AlCsS₂ in #15, -1.5% strain applied along the [010] axis / DFT-HSE06 / distance from Cs to its farthest first-shell neighbor 3.776 Å / average transverse strain 0.363 %
Sr2GaP2O8F2 in P21/c, -0.75% biaxial strain in the (001) plane / DFT-r2SCAN / E_strain 0.697 meV per atom / mean in-plane stress σ∥ (positive = tensile) -1.184 GPa
SSe₂Y₂ in #160 / rev-vdW-DF2 / mh* (harmonic average over directions) 0.959 m_0 / Voigt–Reuss–Hill shear modulus 16.64 GPa / Hill-averaged Young's modulus 42.59 GPa / C11 89.53 GPa / C12 25.24 GPa
Al₅Co₂Ni₂Ru in #99 / N12 / net magnetization 0.03 Bohr magnetons per atom
Pd5AuP in P4/mmm / WC / theoretical bandgap energy 0.00 eV
Mg₄NiRhRu₂Sb₄ in #23 / DFT-PBEsol / cell volume per atom 18.9 A^3/atom
Mg2ZrCrN4 in P2/m / EV93 / electronic density of states near the Fermi level (within about 0.2 eV) 0.292 states/eV per atom / degree of spin polarisation around EF 99.47 % / largest local magnetic moment (spin contribution) 2.233 μB
BN in Fmm2, +4.5% shear strain between [100] and [010] / GFN1-xTB (tight binding) / theoretical lowest direct band-gap energy E_dir 3.821 eV; vs observed: BN (hexagonal (h-BN), P63/mmc): smallest direct gap = 6.45 eV (film, doped, 300 K, photocurrent excitation spectroscopy)
O₄PtTi in #44 / HSE06+D3(BJ) (remark: doubtful: it includes the strain energy of another functional's geometry) / formation energy from the elements -1.83 eV per atom
CSi₇Sn₈ in #160, under 2 GPa / MACE-MPA-0 (machine-learned potential) / cell volume per atom 25.2 A^3/atom
C₂Cr₃MoNb in #8, +1% strain applied along the [001] axis / DFT-PBEsol (remark: doubtful: the average over energy may be far from the value at the Fermi level itself, and can even change the other way) / electronic density of states near the Fermi level (within about 0.2 eV) 0.660 states/eV per atom
B₂Bi₅Ga₂In in #160, +1.2% (0001) biaxial strain / DFT-r2SCAN / cell volume per atom 29.2 A^3/atom